{"formula": "Ni1 Pt1 W1(110) surface", "sg": "I4mm", "case": "5.8 Å film", "xc": "vdW-DF-C09", "vacuum work function [eV]": 4.8}
{"formula": "Bi2 Cl2 Mg1 Mn1 S4(010) surface", "sg": "C2/m", "case": "3.8 Å film", "xc": "r²SCAN", "remark": "not the ground state", "largest local spin magnetic moment μ_spin [μ_B]": 4.423}
{"formula": "Ga1 Ni1 Ta1(11-20) surface", "sg": "P-6m2", "case": "10.3 Å film", "xc": "optPBE-vdW", "remark": "doubtful: it includes the strain energy of another functional's geometry", "surface formation energy [J/m²]": 2.1}
{"formula": "Pd2Au3Sn2", "sg": "C2/m", "case": "(001) surface, 7.7 Å film", "xc": "WC", "vacuum work function [eV]": 4.4}
{"formula": "Au1 Ba2 N1(11-20) surface", "sg": "R-3m", "case": "6.0 Å film", "xc": "r²SCAN", "calculated electronic band gap [eV]": 0.5}
{"formula": "In2Ga6N7As", "sg": "P3m1", "case": "neutral N vacancy (site 4 of 7), 48-atom cell", "xc": "GGA-PBEsol", "remark": "doubtful", "total spin magnetic moment of the cell [μ_B]": 0.471, "largest local spin magnetic moment μ_spin [μ_B]": 0.034}
{"formula": "Mo2 Te6 W1", "sg": "P-6m2", "case": "neutral V_{Te} defect (site 3 of 3), 36-atom cell", "xc": "HSE06", "calculated widest gap in the density of states around EF [eV]": 0.548, "calculated HOMO-LUMO energy gap ΔEHL [eV]": 0.548}
{"formula": "S3 Sc2(010) surface", "sg": "Fddd", "case": "7.7 Å film", "xc": "GGA-PBEsol", "electron affinity χ [eV]": 4.5}
{"formula": "S4 Sn1 Ti1", "sg": "P-3m1", "case": "neutral V_{S} defect (site 4 of 4), 36-atom cell", "xc": "r2SCAN+D3(BJ)", "mean outward displacement of first-shell atoms from the defect site [Å]": 0.353, "maximum atomic displacement in the host lattice [Å]": 0.375}
{"formula": "Al2 B2 Fe1", "sg": "P4/mbm", "case": "neutral B_{i} defect, 40-atom cell, from the pure elements", "xc": "PET-OMat-S (machine-learned potential)", "ΔEf [eV]": 1.7}
{"formula": "Co1 Fe4 Ge2", "sg": "R-3m", "xc": "PBEsol+DMFT", "maximum long-time d-shell magnetic moment in the paramagnetic phase [μ_B]": 2.106, "largest instantaneous d-shell magnetic moment [μ_B]": 2.468}
{"formula": "HfZr3O", "sg": "Pm-3m", "xc": "SCAN", "DOS within ~0.4 eV of EF [states/eV per atom]": 0.769}
{"formula": "Ir1 Sb1 Zr1", "sg": "P-42m", "xc": "PET-OMat-S (machine-learned potential)", "incompressibility [GPa]": 137}
{"formula": "Mg1 S1", "sg": "F-43m", "xc": "PBEsol0", "cell volume per atom [Å^3/atom]": 22, "measured": "Mg1 S1 (Fm-3m): volume 17.61 Å³/atom (diffraction)"}
{"formula": "Bi3 S6 Sc1", "sg": "P2_1/m", "xc": "BLYP", "calculated electronic band gap [eV]": 1.0}
{"formula": "Sc4InAlN6", "sg": "Pm", "case": "neutral Sc vacancy (site 1 of 4), 24-atom cell, from the pure elements", "xc": "r2SCAN-L", "remark": "doubtful: it includes the strain energy of another functional's geometry", "ΔEf [eV]": 8.9}